First-principles data

TaW₂Re₄ intermetallic [I4mm]
functional: PBEsol
cell volume per atom: 15.4 Å3/atom

HfNb₃C₂P₂ [P3m1]
functional: HSE06
cell volume per atom: 13.7 Å3/atom

uranium nickel germanide (UNi₂Ge₂) [I4/mmm], (100)-plane biaxial strain: +1%
functional: PBEsol
cell volume per atom: 15.5 Å3/atom
lab value: unstrained UNi2Ge2 (I4/mmm): volume = 15.96 Å³/atom (diffraction)

Co₃Ag₂Cu intermetallic [C2/m]
functional: r2SCAN
cell volume per atom: 13.4 Å3/atom